DFT results

| Compound | Space group | System | expt. | Method | Result |
|---|---|---|---|---|---|
| Lu-Au-Sn compound LuAuSn | P63mc, no. 186 | - | - | GGA-PBE | DOS within ~0.2 eV of E_F 0.147 states/eV per atom |
| Heusler ZrNi2In | Fm-3m, no. 225 | - | - | PET-OMAD-S (machine-learned potential) | bulk elastic modulus 144 GPa |
| Mg8Pb3Ge (magnesium lead germanide) | Pm-3m, no. 221 | - | - | GGA-PBEsol | Voigt–Reuss–Hill shear modulus 26.70 GPa; E_VRH 66.05 GPa; ω_max(Γ) of the simulation cell 286.6 cm^-1; energy relative to the composition-weighted average of Mg2Pb and Mg2Ge in their Fm-3m forms 14.61 meV per atom; Hill-averaged Poisson ratio 0.237; speed of sound (longitudinal, polycrystalline) 3.982 km s⁻¹ |
| PdS | P42/mmc | - | - | GGA-PBEsol | single-crystal elastic constant C44 12.93 GPa; Hill-averaged Poisson ratio 0.417; speed of sound (longitudinal, polycrystalline) 4.780 km s⁻¹; speed of sound (shear waves, polycrystal) 1.803 km s⁻¹; Debye temperature Θ_D from the average sound velocity 230.4 K |
| B2 MgLa | - | uniaxial [001] strain of +1% | - | GGA-PBEsol | ρ_ab (phonon-limited, 300 K) 41.77 micro-ohm cm; phonon-limited resistivity along the c axis at 300 K 41.28 micro-ohm cm; electron-phonon coupling strength λ 0.519; 300 K electron mean free path 3.740 nm |
| K3OI | Pm-3m | at 6 GPa | - | PBEsol+D3(BJ) | electron effective mass m* 0.49 m₀ |
| chalcopyrite zinc germanium diphosphide | - | - | - | PET-OMAD-S (machine-learned potential) | Voigt–Reuss–Hill shear modulus 47.01 GPa; E_VRH 118.0 GPa; single-crystal elastic constant C11 122.7 GPa; single-crystal elastic constant C12 60.35 GPa; single-crystal elastic constant C13 58.39 GPa; single-crystal elastic constant C33 122.6 GPa |
| zinc-blende BP | F-43m | at 10 GPa | BP (F-43m) at ambient pressure: bulk modulus 172 GPa | GGA-PBEsol | bulk elastic modulus 206 GPa |
| HfSiC2 | P3m1, no. 156 | uniaxial [1-100] strain of -1.6% | - | GGA-PBEsol | average Poisson strain 0.500 % |
| Rb3TaO8 (rubidium tantalum oxide) | I-42m, no. 121 | - | volume 16.76 Å³/atom (diffraction) | PBEsol+U | V/N 16.4 A^3/atom |
| Au (gold) | - | biaxial ε_∥ = -2%, (001) plane | unstrained Au (Fm-3m): plasma energy 9 eV (Drude, interband term separate), plasma energy 8.89 eV (Drude fit to optical data) | r²SCAN | DOS within ~0.2 eV of E_F 0.268 states/eV per atom; average Fermi velocity 14.33 10⁵ m/s; free-carrier plasma energy averaged over all directions 9.211 eV; Drude plasma frequency for light polarized in the basal plane 9.206 eV; Drude plasma energy ħω_p along the c axis 9.223 eV; ρ_0λ averaged over transport directions 8.427 10⁻¹⁶ Ω m² |
| Pt-Cu-Al compound PtCuAl4 | I422, no. 97 | - | - | optB88-vdW | formation energy from the elements -0.46 eV/atom |